compound	symmetry	system	functional	remark	result	experiment
ordered Sn0.8Ge0.2S0.6Te0.4	R3m	-	RPBE	doubtful: it includes the strain energy of another functional's geometry	formation energy -0.22 eV per atom	-
MgTiO3	Pm-3m	-	SevenNet-l3i5+D3(BJ) (machine-learned potential)	-	bulk modulus 189 GPa	MgTiO3 (R-3): bulk modulus = 161 GPa (single crystal, high-pressure single-crystal X-ray diffraction)
SrFeO2	P4/mmm	non-spin-polarized	PBE	-	volume 13.0 Å³ per atom	SrFeO2 (P4/mmm): volume = 13.84 Å³/atom (diffraction)
wurtzite indium monophosphide	P6_3mc	+1.6% strain applied along the [1-100] axis	AM05	-	calculated smallest direct gap 0.637 eV	InP (P63mc): band gap = 1.42 eV (nanostructure, 300 K, photoluminescence)
half-Heusler yttrium palladium bismuthide	-	-	PET-MAD-S 1.6 (machine-learned potential)	-	shear modulus (Hill average) 37.00 GPa; Young's modulus (Hill average) 96.87 GPa; elastic constant C11 123.9 GPa; elastic constant C12 64.97 GPa; elastic constant C44 43.09 GPa; Poisson's ratio (Hill average) 0.309	-
BaAg2PAs	I4mm	in the unit cell of BaCu2PAs	PBEsol	-	density of states within about 0.2 eV of the Fermi level 0.453 states/eV per atom	-
SnMoSe4	P2/m	-	rev-vdW-DF2	-	density of states within about 0.2 eV of the Fermi level 0.550 states/eV per atom	-
Hf3Ta2WN6	P-6	+3.6% uniaxial strain along [1-100], other dimensions held	PBE	-	density of states within about 0.4 eV of the Fermi level 0.243 states/eV per atom; energy relative to the unstrained cell 21.08 meV/atom; uniaxial stress, positive in tension 15.51 GPa	-
Ti4HgPbC2	P-6m2	(11-20) plane strained biaxially by +0.5%	MACE-MPA-0 (machine-learned potential)	-	energy relative to the unstrained cell 0.611 meV/atom; mean in-plane stress, positive in tension 1.272 GPa	-
ordered HgS0.6Se0.4	R3m	-	PBEsol	-	formation energy -0.18 eV per atom	-
In3SbS4	I-42m	-	PBEsol	-	density 4.223 g/cm³; mean distance to the nearest neighbour 2.626 Å; lattice constant a 5.491 Å; lattice constant c 15.50 Å; mean distance from the In site to its 4 nearest neighbours 2.796 Å	-
ordered Hf0.5Zr0.25Ti0.25O2	I-42m	-	r2SCAN0	-	calculated band gap 6.05 eV	-